1. TlZn2RhSe4 (P-3m1, #164): HSE06 hybrid DFT calculated lowest direct bandgap 1.98 eV, calculated band-gap energy (incl. SOC) 1.12 eV, mass per unit volume 6.77 g/cm3, decomposition energy ΔE_d (compound minus competing phases) 34 meV per atom
2. MgAl2Si2C4 (P21/c): HSEsol calculated lowest direct bandgap 3.31 eV, mass per unit volume 3.15 g/cm3, decomposition energy ΔE_d (compound minus competing phases) 32 meV per atom
3. YCoO3 (P2_1/m, #11): r2SCAN+U calculated lowest direct bandgap 2.65 eV
4. NaAg3Ti2O6 (C2/m, #12): HSE06 hybrid DFT calculated lowest direct bandgap 2.69 eV, calculated band-gap energy (incl. SOC) 2.65 eV, mass per unit volume 5.76 g/cm3, decomposition energy ΔE_d (compound minus competing phases) -13 meV per atom
5. BeAl2SiP4 (Pc): HSE06 hybrid DFT calculated lowest direct bandgap 2.28 eV, mass per unit volume 2.41 g/cm3, decomposition energy ΔE_d (compound minus competing phases) 23 meV per atom
6. NaSbTe2 (P-3m1, #164): HSE06 hybrid DFT calculated lowest direct bandgap 1.40 eV, calculated band-gap energy (incl. SOC) 0.83 eV; vs experiment: NaSbTe2 (alloy, Fm-3m): band gap 0.47 eV
7. LiTbP4O12 (C2/c): HSE06 hybrid DFT (remark: 4f levels left out) calculated lowest direct bandgap 8.13 eV
8. MgCdHfO4 (P4_122, #91): HSE06 hybrid DFT calculated lowest direct bandgap 4.50 eV
9. (N2O)(CF4)2(PF5)5 (R3m, #160): r2SCAN+rVV10 calculated lowest direct bandgap 7.19 eV
10. AlMoS3 (R-3, #148): HSE06 hybrid DFT calculated lowest direct bandgap 1.41 eV, calculated band-gap energy (incl. SOC) 0.81 eV
11. ZnBeI4 (Pnma): HSE06 hybrid DFT calculated lowest direct bandgap 3.67 eV
12. Sr2MgO2Te (P4/mmm, #123): HSE06 hybrid DFT calculated lowest direct bandgap 2.49 eV, calculated band-gap energy (incl. SOC) 2.21 eV